DFT results

In the lab, bulk GaAs (F-43m) shows a band gap of 1.43 eV (bulk). When the (11-20) face of wurtzite GaAs (6.1 Å film) is calculated with PBE0@PBE, the theoretical Eg (direct) is 2.735 eV. We ran HSE06@PBE on the (010) surface of SiGe (Pmm2) (21.8 Å film, hydrogen-capped) and found that its theoretical Eg (direct) is 1.500 eV. When tetragonal Ba2HfO4 (I4/mmm, No. 139) is calculated with HSE06@PBE, the theoretical Eg (direct) is 5.174 eV. We ran PBE0@PBE on the (111) face of vacancy-ordered double perovskite Cs2SnI6 (13.9 Å film) and found that its theoretical Eg (direct) is 1.935 eV. We ran HSE06@PBE on a slab cut parallel to the (0001) plane of SiO2 (about 9 Å thick, with S for the outermost O) and found that its theoretical Eg (direct) is 4.231 eV. In the lab, WS2 (R3m) shows a smallest direct gap of 2.06 eV (3R, 77 K, A exciton transition energy, exciton binding not added). We ran optB88-vdW on rhombohedral WS2 and found that its theoretical Eg (direct) is 1.937 eV. When bulk AlP (F-43m) is measured, the smallest direct gap is 3.62 eV. When the (110) face of zinc-blende AlP (15.5 Å film) is calculated with r2SCAN0, the theoretical Eg (direct) is 3.253 eV. We ran DFT (PBE) on the (010) face of orthorhombic Sn3GeSi2 (Imm2, No. 44) (6.5 Å film, hydrogen-capped) and found that its theoretical Eg (direct) is 0.359 eV. We ran DFT (PBE) on the (100) surface of IrSbS (Pmn21) (3.8 Å film) and found that its theoretical Eg (direct) is 0.674 eV. When the (010) face of orthorhombic YSc2N3 (Immm, No. 71) (4.7 Å film) is calculated with hybrid DFT (HSE06), the theoretical Eg (direct) is 1.619 eV. We ran HSE06@PBE on the (010) surface of In2GaP3 (Imm2) (12.1 Å film) and found that its theoretical Eg (direct) is 1.872 eV. Measurements on Ge0.8Si0.2 (hexagonal (lonsdaleite, 2H) random alloy, P63/mmc) find a band gap of 0.57 eV (nanostructure, 4 K, photoluminescence). We ran DFT (PBE) on monoclinic ordered Ge0.8Si0.2 (C2/m, No. 12) and found that its theoretical Eg (direct) is 0.811 eV.